First-principles data

When hexagonal GaLu2O6Y [No. 187] is calculated with MACE-MPA-0+D3(BJ) (machine-learned potential), the elastic constant C44 is 72.88 GPa, the Poisson's ratio (Hill average) is 0.321, the longitudinal speed of sound in a polycrystal is 5.609 km/s, the transverse speed of sound in a polycrystal is 2.880 km/s and the elastic Debye temperature is 404.4 K.
In experiments on unstrained CrO5Pb2 (C2/m), the volume is 16.03 Å³/atom (diffraction). When monoclinic CrO5Pb2 [No. 12] (under uniaxial strain of +1.6% in the [100] direction) is calculated with GGA-PBEsol, the volume is 16.1 Å³/atom.
We ran GGA-PBEsol on orthorhombic ordered PtGe0.5Si0.5 [No. 26] (under uniaxial strain of +1.6% in the [100] direction) and found that its density of states within about 0.2 eV of the Fermi level is 0.232 states/eV per atom, its energy relative to the unstrained cell is 1.667 meV/atom and its uniaxial stress, positive in tension is 2.118 GPa.
When B20 CoSi [P213] is calculated with GGA-PBEsol, the lowest optical phonon at the zone centre (negative if imaginary) is 203.3 cm⁻¹.